BaLaON (P21/c)
functional: PBE
V/N: 23.3 Å³/atom

Ba3Rh5In (R-3m)
functional: r2SCAN
V/N: 21.4 Å³/atom

SrCaPd2Ge2 (P21)
functional: r2SCAN
V/N: 23.4 Å³/atom

Ta2VGeC (Cmcm)
functional: r2SCAN
V/N: 13.8 Å³/atom

spinel MgV2O4 (Fd-3m)
functional: r2SCAN+rVV10
V/N: 10.4 Å³/atom
observed: volume 10.66 Å³/atom (diffraction)

WC-type chromium monocarbide (P-6m2), spin-unpolarized
functional: PBE
V/N: 8.3 Å³/atom

lithium perchlorate (Pnma)
functional: r2SCAN0
V/N: 11.6 Å³/atom
observed: volume 12.05 Å³/atom (diffraction)

SrAcCuH6 (C2)
functional: r2SCANh
V/N: 14.3 Å³/atom

Sc6ZnAlO2 (Fm-3m)
functional: r2SCAN
V/N: 16.6 Å³/atom

H2As4O2S3 (P1)
functional: r2SCAN+D4
V/N: 19.2 Å³/atom

HgAl2S4 (I-4)
functional: r2SCAN+rVV10
V/N: 22.3 Å³/atom
observed: volume 22.07 Å³/atom (diffraction)

Sm2Pt2Ag (P4/mbm)
functional: r2SCAN
V/N: 22.5 Å³/atom